Simulation summary

Task: estimate the DFT-r2SCAN result for CsIr2In9 in No. 191.
Answer: resistivity ρ at 300 K 25 micro-ohm cm

Q: What does DFT-PBEsol give for HfTiOs2 in No. 123?
A: The resistivity ρ at 300 K is 4 micro-ohm cm.

Q: What does DFT-r2SCAN give for Ga3Al in No. 8?
A: The resistivity ρ at 300 K is 16 micro-ohm cm.

Task: estimate the DFT-r2SCAN result for LaZn2P2 in No. 164.
Answer: resistivity ρ at 300 K 49 micro-ohm cm

Q: What does DFT-r2SCAN give for rock-salt YAs?
A: The resistivity ρ at 300 K is 36 micro-ohm cm.

Q: What does DFT-r2SCAN give for VMoP2 in No. 187?
A: The resistivity ρ at 300 K is 18 micro-ohm cm.

Q: What does DFT-PBEsol give for rock-salt ScAs in Fm-3m?
A: The resistivity ρ at 300 K is 14 micro-ohm cm.
Experiment gives it a resistivity of 219 μΩ cm (powder, 300 K, four-lead).

Q: What does DFT-r2SCAN give for CaIr2Si2 in No. 139?
A: The resistivity ρ at 300 K is 11 micro-ohm cm.

Q: What does DFT-r2SCAN give for CaVB4 in P6/mmm?
A: The resistivity ρ at 300 K is 22 micro-ohm cm.

Q: What does DFT-r2SCAN give for CaMgCu2Ge2 in No. 129?
A: The resistivity ρ at 300 K is 24 micro-ohm cm.

Task: estimate the DFT-PBEsol result for Li2AgGa in No. 216.
Answer: resistivity ρ at 300 K 8 micro-ohm cm

Task: estimate the DFT-r2SCAN result for PdTeSe in P3m1.
Answer: resistivity ρ at 300 K 26 micro-ohm cm